formula  symmetry  case  functional  result  experiment
Zr2N2Te  Immm  -  DFT-PBEsol  polycrystalline shear wave velocity 2.867 km s⁻¹; θ_D from elastic constants 356.8 K  -
NiAu2Sn4  #166  in the PdAu2Sn4 lattice  PBEsol+DMFT  largest long-lived d-shell local moment in the paramagnetic state 0.083 μB; max. d-shell μ_inst 0.966 μB; quasiparticle mass enhancement 1/Z 1.112  -
Fr2CuCl5  #123  (001)-plane biaxial strain: -0.75%  DFT-r2SCAN  unit-cell parameter a 7.246 Å; unit-cell edge length c 5.177 Å; D_calc 4.196 g/cm^3; mean nearest-neighbour (NN) spacing 2.656 Å; shortest Cl–neighbor distance in the first coordination shell 2.283 Å; distance from chlorine to the furthest atom in its first coordination sphere 2.589 Å  -
MgGeO3  P21/m  +1.5% uniaxial strain along [010]  rev-vdW-DF2  directionally averaged hole effective mass (harmonic mean) 3.705 m_0; E(ε) − E(0) 2.094 meV per atom; uniaxial normal stress (compression negative) 3.918 GPa  -
Pb4CdS5  #71  in the Pb4CdSe5 lattice  DFT-HSE06  calculated E_gap 1.37 eV  -
Ba2PH  #129  -  PET-OMat-S (machine-learned potential)  elastic stiffness coefficient c11 -80.35 GPa; elastic stiffness coefficient c12 159.7 GPa; elastic stiffness coefficient c13 16.19 GPa; elastic stiffness coefficient c33 90.98 GPa; elastic stiffness coefficient c44 7.60 GPa  -
CdCu4S5  #82  in the MnCu4S5 lattice  PBEsol+DMFT  largest long-lived d-shell local moment in the paramagnetic state 0.032 μB; max. d-shell μ_inst 0.545 μB; quasiparticle mass enhancement 1/Z 1.035  -
ScAl6GaN8  P3m1  +3.6% uniaxial strain along [0001]  DFT-r2SCAN  unit-cell parameter a 3.136 Å; unit-cell edge length c 21.12 Å; D_calc 3.588 g/cm^3; mean nearest-neighbour (NN) spacing 1.923 Å; shortest Sc–neighbor distance in the first coordination shell 2.018 Å; distance from scandium to the furthest atom in its first coordination sphere 2.208 Å  -
FeIr2Al4  #139  -  DFT-r2SCAN  calculated E_gap 0.00 eV  -
BiOCl (bismuthyl chloride)  -  isolated sheet  SevenNet-0 (machine-learned potential)  enthalpy of formation -1.33 eV atom⁻¹  -
ordered Cs0.5Rb0.5CuF3  #97  -  DFT-HSE06  volume 16.2 Å³ per atom  -
Sc4NbGa3  I4/mmm  -  MACE-MPA-0 (machine-learned potential)  B_0 86 GPa  -
21H-carborundum  -  (0001)-plane biaxial strain: -2%  DFT-r2SCAN  E(ε) − E(0) 16.84 meV per atom; average of the two in-plane principal stresses (tension taken as positive) -13.57 GPa  -
Ti3Rh2Cu2Al  #25  biaxially strained by +2.4% in the (001) plane, cell otherwise fixed  DFT-PBEsol  average DOS within approximately ±0.2 eV of the Fermi level 0.946 states/eV per atom; average of the two in-plane principal stresses (tension taken as positive) 6.074 GPa  -
C5H3ClN2O2  #1  2 GPa  DFT (LDA)  calculated E_gap 2.29 eV  -
NiPd5Cd2  #139  -  DFT-r2SCAN  average DOS within approximately ±0.2 eV of the Fermi level 0.778 states/eV per atom; spin polarization P close to the Fermi level -49.93 %; largest atomic spin magnetic moment 0.926 μB  -
TiTa2NbS8  #10  sheared by +3.6% between the [100] and [001] axes  r2SCAN+D3(BJ)  mean nearest-neighbour (NN) spacing 2.447 Å; shortest Nb–neighbor distance in the first coordination shell 2.477 Å; distance from niobium to the furthest atom in its first coordination sphere 2.477 Å  -
Hf4Pd4TlInSb2  #82  -  PET-OMat-S+D3(BJ) (machine-learned potential)  G_H 58.54 GPa; Hill Young's modulus E_H 152.8 GPa; elastic stiffness coefficient c11 197.1 GPa; elastic stiffness coefficient c12 98.29 GPa; elastic stiffness coefficient c13 98.55 GPa; elastic stiffness coefficient c33 192.9 GPa  -
ZrNb2SiC4  #156  -  DFT-r2SCAN  enthalpy of formation -0.13 eV atom⁻¹  -
As2PTe3  #164  -  MS2  average DOS within approximately ±0.4 eV of the Fermi level 0.192 states/eV per atom  -
Co2Ga2Se5  P-3m1  -  v2-sregTM  calculated E_gap 0.00 eV  -
Hf3B2  #127  -  DFT-HSE06  average DOS within approximately ±0.2 eV of the Fermi level 0.758 states/eV per atom; G_H 94.15 GPa; Hill Young's modulus E_H 237.6 GPa; elastic stiffness coefficient c11 273.0 GPa; elastic stiffness coefficient c12 127.5 GPa; elastic stiffness coefficient c13 111.8 GPa  -
Fe2Au6Ag  #12  -  DFT-PBEsol  volume 15.9 Å³ per atom  -
VO (vanadium(II) oxide)  #166  input structure in space group C2/m  DFT-PBEsol  volume 8.6 Å³ per atom  VO (Fm-3m): volume 8.74 Å³/atom (diffraction)